First-principles data

N5NbTi4 (C2/m, #12) ((100) plane strained biaxially by +2.25%, remaining dimensions unchanged) was studied in PET-OMAD-S (machine-learned potential), where its strain energy Es equals 17.55 meV/atom and its mean in-plane stress σ∥ (positive = tensile) equals 12.46 GPa.
As measured, NSc (Fm-3m) has a static permittivity of 29.5 (film, spectroscopic ellipsometry). Within PBE, NSc (P6_3mc, #186) (at the lattice parameters of GaN) is found to have a total (electronic + ionic) dielectric constant of 11.3.
Within PBE+D3(BJ), 3R-S2W (-2.4% biaxial strain parallel to (0001)) is found to have an out-of-plane strain normal to (0001) of 1.220 %.
Within PBE, hexagonal Ag2O (P-3m1) (+2% uniaxial strain along [11-20]) is found to have a mean transverse normal strain of -0.730 %.
Within PBE+U, a sheet of WMoS4 is found to have an IP of 5.91 eV.
willemite-II Si3N4 (I-43d) (+0.8% uniaxial strain along [001]) was studied in GFN1-xTB (tight binding) (remark: doubtful), where its directional harmonic mean hole mass ⟨1/mh*⟩⁻¹ equals 2.421 m₀.
Within r²SCAN, ordered CdSe0.5Te0.5 (R-3m, #166) (remark: doubtful: it includes the strain energy of another functional's geometry) is found to have an E_f of -0.49 eV per atom.
Within revPBE, Li8OSe3 (Pm-3m, #221) is found to have a calculated band-gap energy of 2.53 eV.
Within SevenNet-0 (machine-learned potential), O6Si2Zr (C222, #21) (+2.4% biaxial strain parallel to (001)) is found to have a strain energy Es of 6.304 meV/atom and a mean in-plane stress σ∥ (positive = tensile) of 2.412 GPa.
Experimentally, CdSe (P63mc) has a band gap of 1.74 eV (hexagonal). cadmoselite (CdSe) was studied in PBE, where its calculated lowest direct band-gap energy E_dir equals 0.543 eV.
Hf2KLaO6 (Amm2, #38) was studied in RPBE, where its mean atomic volume equals 14.5 A^3/atom.
Within revPBE, a two-dimensional structure of Cl2FeInO2 (remark: doubtful) is found to have a conduction band minimum below the vacuum level of 6.41 eV.
AgIrMoNb (Pmm2, #25) was studied in LDA, where its mean atomic volume equals 15.3 A^3/atom.
Within PBEsol, CoNi3Si4 (Pm, #6) (+2% biaxial strain parallel to (100)) is found to have a density of states within about 0.2 eV of the Fermi energy of 0.282 states/eV per atom, a strain energy Es of 6.755 meV/atom and a mean in-plane stress σ∥ (positive = tensile) of 4.843 GPa.
Ge2Ni3Pt5Si6 (Pm, #6) (uniaxial strain ε = -1.2% along [100]) was studied in PET-OMat-S (machine-learned potential), where its strain energy Es equals 0.733 meV/atom and its stress along the uniaxial loading direction (positive for tension) equals -1.370 GPa.
Pb2S3Sn (Immm, #71) (+4.5% biaxial strain parallel to (001)) was studied in PBEsol, where its unit cell dimension a equals 4.318 Å, its cell length b equals 6.113 Å, its c equals 12.01 Å, its ρ_calc equals 6.594 g/cm^3, its avg. NN distance rNN equals 2.928 Å and its shortest Pb nearest-neighbour distance equals 2.950 Å.
Within HSE06@PBE, ordered Hf0.75Zr0.25O2 (P-4m2, #115) is found to have a calculated lowest direct band-gap energy E_dir of 6.334 eV.
When BN (P63/mmc) is measured, the highest zone-centre phonon is 1366 cm⁻¹ (hexagonal, AA' stacking, Raman spectroscopy). Within LDA, h-BN (P6_3/mmc, #194) (remark: without LO-TO splitting) is found to have a highest-frequency Γ mode without LO–TO splitting of 1423 cm-1.
In the lab, CrN (Fm-3m) shows a volume of 8.92 Å³/atom (diffraction). CrN (I4/mmm, #139) was studied in r²SCAN, where its mean atomic volume equals 9.0 A^3/atom.
Within revPBE, MgLa2TiO6 (R-3) is found to have an E_f of -3.19 eV per atom.
Within PET-OMat-S (machine-learned potential), AlBN2 (R3m, #160) is found to have an E_f of -0.99 eV per atom.
CuBiO2 (P3m1) (at 8 GPa) was studied in PBE, where its change in cell volume equals -8.611 %.
NbO8Ti2V (Cmm2, #35) was studied in RPBE, where its magnetic moment equals 0.17 μ_B/atom.
ordered Ga0.2Al0.8Sb (Imm2, #44) (+0.75% biaxial strain parallel to (100)) was studied in PBEsol (remark: doubtful), where its total (electronic + ionic) dielectric constant equals 14.6.